Computed values

With DFT-r2SCAN, we obtain for KBiCrO3 [Imm2] a net moment of 0.6 μB per atom. Calculations on CaCuF4 [I4/mcm] (on the lattice of CaFeF4) with DFT-PBE yield a largest spin moment on one atom of 0.792 μB. Calculations on wurtzite aluminum antimonide [P6_3mc] with GW (G0W0@PBE) yield a theoretical band gap of 1.5 eV. In the lab, AlSb (F-43m) shows a band gap of 1.63 eV (300 K, bulk). Calculations on Cd2BeS2Se [P3m1] with PBE+D3(BJ) yield a volume of 22 Å³ per atom. With DFT-PBEsol, we obtain for HfZrSi2O8 [I-4] a theoretical smallest direct gap of 4.536 eV. Calculations on MgSiAs2 [Pna21] with vdW-DF-cx yield a volume of 24 Å³ per atom. With DFT-PBEsol, we obtain for Pb3SnTi2O9 [P4mm] ((001) in-plane biaxial strain of -1.5%, no out-of-plane cell relaxation) a mean distance to the nearest neighbour of 2.036 Å, a shortest distance from O to its first shell of neighbours of 1.792 Å and a longest distance from O to its first shell of neighbours of 2.215 Å. Calculations on Na3Ag2 [P4/mmm] with DFT-PBE yield a theoretical band gap of 0.0 eV. With HSEsol, we obtain for a two-dimensional crystal of Y2Sb4Te9 (cell parameters taken from Bi2Sb4Te9) an ionization potential of 5.5 eV. With EAM (force field), we obtain for TaWMo2 [P2/m] a bulk modulus of 261 GPa. With LDA (VWN), we obtain for B27 titanium monosilicide a density of states within about 0.2 eV of the Fermi level of 0.318 states/eV per atom. Calculations on zirconium dioxide (ZrO2) [P4_2/nmc] ([110] axis strained uniaxially by +3%) with DFT-PBEsol yield a lowest optical phonon at the zone centre (negative if imaginary) of 77.42 cm⁻¹, a mean electronic relative permittivity of 5.619 and a long-wavelength refractive index (mean over directions) of 2.370. In experiments on ZrO2 (tetragonal, P42/nmc), the refractive index is 2.05 (film, visible region, approximate). In experiments on unstrained ZrO2 (tetragonal, P42/nmc), the electronic permittivity is 4.9 (average over directions). With DFT-PBE, we obtain for ScFeCo2 [R-3m] a lattice constant a of 5.520 Å and a lattice constant c of 18.40 Å. With B3LYP, we obtain for InScO3 [P6_3/mmc] a theoretical band gap of 4.5 eV. Calculations on Ba2TaSnO6 [P4/mmm] with SevenNet-0 (machine-learned potential) yield a bulk modulus of 95 GPa. Calculations on MgZn3O4 [Amm2] ((010) in-plane biaxial strain of -3.6%, no out-of-plane cell relaxation) with PBE0@PBE yield a theoretical smallest direct gap of 4.010 eV. Experiment gives MgZn3O4 (alloy, P63mc) a band gap of 3.83 eV (film, optical absorption).